DFT results

hcp Gd by vdW-DF-cx -> lattice parameter a 3.550 angstrom, c 5.663 angstrom [experiment: a = 3.636, c = 5.782 Å (hcp)]
IrS2 [Pnma] by r2SCAN+rVV10 -> lattice parameter a 19.864 angstrom, b-axis length 3.570 angstrom, c 5.633 angstrom [experiment: a = 19.791, b = 3.567, c = 5.624 Å (diffraction, on the paper's own axes)]
Heusler Pd2TiSn [Fm-3m, cubic] by AM05 -> lattice parameter a 6.372 angstrom [experiment: a = 6.335 Å (cubic MnCu2Al-type full Heusler, 300 K, powder XRD)]
ilmenite-type MgTiO3 by HSE06+D3 -> lattice parameter a 5.004 angstrom, c 13.707 angstrom [experiment: a = 5.054, c = 13.905 Å (geikielite, powder, 298 K, after cooling from 890 C, X-ray diffraction)]